Calculated properties

Within DFT (LDA), CrLiS2 (P-3m1) (remark: not the ground state) is found to have a largest atomic spin magnetic moment of 2.572 μ_B. When it is measured, the ordered moment is 2.26 μB (for Cr, by neutron scattering). Within GFN1-xTB (tight binding), NiSi (Pmmn) (pressure: 8 GPa) (remark: doubtful: it relaxed to a cell whose proportions differ from the given one's by over 8%) is found to have an atomic volume of 12.5 Å³/atom. Experiment gives NiSi (Pnma) at ambient pressure a volume of 12.10 Å³/atom (diffraction). Within DFT (LDA), Ga3InTe4 (P3m1) (biaxially strained by -1% in the (0001) plane) is found to have an elastic strain energy of 1.619 meV atom⁻¹ and an average in-plane stress (tensile positive) of -0.891 GPa. Within DFT (LDA), CdS (P3221) is found to have an atomic volume of 20.0 Å³/atom. As measured, CdS (F-43m) has a volume of 24.81 Å³/atom (diffraction). Within rev-vdW-DF2, GeAs2CTe5 (P3m1) (remark: doubtful) is found to have a density of states within about 0.2 eV of the Fermi energy of 0.161 states/eV per atom. TaVO4 (Cmmm) was studied in DFT-PBE, where its atomic volume equals 11.3 Å³/atom. Within DFT-PBE, TiHfSi2 (P21/m) (+1% [010] uniaxial strain) is found to have a density of states within about 0.2 eV of the Fermi energy of 0.272 states/eV per atom, an elastic strain energy of 0.846 meV atom⁻¹ and an applied uniaxial stress (σ > 0 for tension) of 1.851 GPa. Within MACE-MPA-0 (machine-learned potential), SbAlP2 (Cm) is found to have a formation enthalpy of -0.13 eV per atom. Within DFT-PBEsol, MnCo (P-6m2) (+3% uniaxial strain along [0001], other dimensions held) is found to have a minimum optical phonon frequency ω_min at the Γ point (imaginary modes negative) of 206.0 cm^-1. GaAgPtMg (F-43m) was studied in DFT-PBEsol, where its atomic volume equals 15.9 Å³/atom. A 2D sheet of TaFeSe4 (uniaxial Δa/a_0 = +3.6% at fixed transverse dimensions, with a the shortest lattice vector) was studied in DFT-PBEsol, where its workfunction equals 4.91 eV. ScGa2AlO6 (P4/mmm) was studied in DFT-PBEsol, where its formation enthalpy equals -1.57 eV per atom. Within DFT-r2SCAN, β-SiBr4 (pressure: 0.5 GPa) is found to have a calculated band-gap energy of 4.49 eV. Within DFT-PBE, beta-NaFeO2-type MgSiN2 (biaxially strained by +0.5% in the (010) plane) is found to have an atomic volume of 10.9 Å³/atom. HfSnSi2O8 (Cmmm) was studied in MACE-MPA-0 (machine-learned potential), where its minimum optical phonon frequency ω_min at the Γ point (imaginary modes negative) equals 104.2 cm^-1. Hf3Zr2N5 (R-3m) (-1.5% uniaxial strain along [010]) was studied in DFT-PBE, where its mean transverse strain ε_trans equals 0.405 %. Within DFT (LDA), AlGa3Sb4 (R3m) ([0001]–[1-100] shear strain: +2.25%) is found to have a calculated min. direct gap of 0.156 eV. AuAg3In2 (P-6m2) (at 4 GPa) was studied in DFT-PBE, where its density of states within about 0.2 eV of the Fermi energy equals 0.216 states/eV per atom. InGaP2 (P3m1) (+2% uniaxial strain along [0001], other dimensions held) was studied in DFT-r2SCAN, where its elastic strain energy equals 4.680 meV atom⁻¹ and its applied uniaxial stress (σ > 0 for tension) equals 3.242 GPa. Bi2Cd2S4IBr (Cm) (biaxially strained by +3.6% in the (001) plane) was studied in HSE06@PBE, where its calculated band-gap energy equals 2.35 eV. Within MACE-MPA-0 (machine-learned potential), GeC3O8 (C2) (+1.5% biaxial strain in the (001) plane) is found to have an elastic strain energy of 1.782 meV atom⁻¹ and an average in-plane stress (tensile positive) of 1.831 GPa. Within DFT-PBEsol, a 2D sheet of MoSeTe (remark: without LO-TO splitting) is found to have a highest optical phonon frequency at Γ of 326 cm^-1. SnMoN2 (R-3m) (pressure: 7.5 GPa) was studied in r2SCAN+rVV10, where its density of states within about 0.2 eV of the Fermi energy equals 0.589 states/eV per atom and its mean magnitude of the group velocity on the Fermi surface equals 4.253 10⁵ m/s. Within DFT-PBEsol, SnGaMn6 (P-6m2) (-1.6% [0001] uniaxial strain) is found to have an atomic volume of 12.2 Å³/atom. TaGe (P63/mmc) was studied in DFT-PBEsol, where its atomic volume equals 21.6 Å³/atom. IrRu6 (P-3m1) (pressure: 3 GPa) was studied in GFN1-xTB (tight binding), where its atomic volume equals 14.0 Å³/atom. Within DFT-PBEsol, a 2D sheet of SnGeO4 (uniaxial Δa/a_0 = +1.6% at fixed transverse dimensions, with a the shortest lattice vector) is found to have an elastic strain energy of 2.814 meV atom⁻¹ and a uniaxial stress (tension positive) of 2.238 N/m. Within SevenNet-l3i5 (machine-learned potential), Sc2YN3 (Immm) (+0.5% [100] uniaxial strain) is found to have a minimum optical phonon frequency ω_min at the Γ point (imaginary modes negative) of 178.9 cm^-1. Within r2SCAN+rVV10, BN (P-6m2) (biaxially strained by +3% in the (0001) plane) is found to have a minimum optical phonon frequency ω_min at the Γ point (imaginary modes negative) of 58.11 cm^-1. NbN (Fm-3m) was studied in r2SCAN+SOC, where its mean magnitude of the group velocity on the Fermi surface equals 8.913 10⁵ m/s. Within DFT-PBEsol, Mg2Si (Fm-3m) is found to have an atomic volume of 21.4 Å³/atom. In experiments on it, the volume is 21.34 Å³/atom (diffraction). A 2D sheet of MoS2 (uniaxial strain of +1% parallel to the shortest primitive vector) was studied in DFT-PBE, where its m_e* equals 0.44 m_e.